First-principles data

Q: What does DFT (r2SCAN) give for Hf2Zr8ZnSb5 (I422, No. 97)?
A: The volume is 22 Å³ per atom.

Task: estimate the DFT (r2SCAN) result for FeGa8(BF3)(BF4)7 (P1, No. 1).
Answer: volume 15 Å³ per atom

Q: What does DFT-PBEsol give for YHf2N3 (P-3m1)?
A: The volume is 12 Å³ per atom.

Q: What does DFT-PBEsol give for V5Mn4Os (P4/mmm, No. 123)?
A: The volume is 12 Å³ per atom.

Q: What does DFT (r2SCAN) give for La3Mo2N6 (I4/mmm, No. 139)?
A: The volume is 15 Å³ per atom.

Q: What does HSE06+D3 give for RbTaB2O6 (Pmn2_1, No. 31)?
A: The volume is 14 Å³ per atom.

Q: What does DFT-PBEsol give for Hf4N3 (R3m, No. 160)?
A: The volume is 13 Å³ per atom.

Task: estimate the r2SCAN+rVV10 result for Li3GaF6 (trilithium hexafluorogallate) (R3, No. 146).
Answer: volume 9 Å³ per atom
In the lab, Li3GaF6 (C2/c) shows a volume of 10.22 Å³/atom (293 K, diffraction).

Q: What does r2SCAN+rVV10 give for Sn3Sb4 (R-3m, No. 166)?
A: The volume is 29 Å³ per atom.

Q: What does r2SCANh give for Be2Sn2As3P (C2, No. 5)?
A: The volume is 21 Å³ per atom.

Task: estimate the DFT (r2SCAN) result for sulvanite-type copper tantalum selenide (P-43m, No. 215).
Answer: volume 23 Å³ per atom

Task: estimate the r2SCAN+rVV10 result for half-Heusler MgNiSb.
Answer: volume 18 Å³ per atom

Q: What does DFT (r2SCAN) give for HoRhZn (Pnma)?
A: The volume is 18 Å³ per atom.

Task: estimate the r2SCAN+rVV10 result for Cs2NiFe(CN)6 (Fm-3m).
Answer: volume 16 Å³ per atom

Task: estimate the r2SCAN+rVV10 result for Ag2HgSnTe2Se2 (C2).
Answer: volume 30 Å³ per atom

Q: What does DFT (r2SCAN) give for Mg2Au5Al (Pbam, No. 55)?
A: The volume is 17 Å³ per atom.